GGA-PBE gives ordered Hf0.25Ti0.25Zr0.5O2 in No. 71 a volume of 12.4 Å³ per atom. PET-OMat-S (machine-learned potential) gives Zr3C2 in P63/mmc a volume of 16.0 Å³ per atom. When HgF2 (Fm-3m) at ambient pressure is measured, the volume is 14.17 Å³/atom (diffraction). GGA-PBEsol predicts that fluorite-type mercury(II) fluoride (at a pressure of 5 GPa) has a volume of 13.6 Å³ per atom. rSCAN gives Al5P3As2 in I-4m2 (-2.25% biaxial strain in the (110) plane) a volume of 20.8 Å³ per atom. When GaS (P63/mmc) is measured, the volume is 21.57 Å³/atom (diffraction). LDA predicts that gallium monosulfide in No. 166 has a volume of 20.8 Å³ per atom. MACE-MPA-0 (machine-learned potential) predicts that AlV in No. 187 has a volume of 14.6 Å³ per atom. As measured, AuSb3 (Im-3m) has a volume of 28.09 Å³/atom (diffraction). MACE-MPA-0 (machine-learned potential) gives AuSb3 in No. 139 a volume of 25.1 Å³ per atom. r²SCAN gives AuPdSnBi in P3m1 a volume of 22.8 Å³ per atom. As measured, unstrained NaInS2 (R-3m) has a volume of 20.76 Å³/atom (diffraction). PET-MAD-S 1.6 (machine-learned potential) gives NaInS2 in No. 166 (+3% biaxial strain parallel to (0001)) a volume of 21.9 Å³ per atom. In the lab, CaZrO3 (Pm-3m) shows a volume of 12.99 Å³/atom (diffraction). GGA-PBE gives calcium zirconium oxide in No. 99 a volume of 14.4 Å³ per atom. revPBE predicts that GeSi2 in P-3m1 has a volume of 22.2 Å³ per atom. GFN1-xTB (tight binding) predicts that SbB3N4 in Pmm2 has a volume of 13.4 Å³ per atom.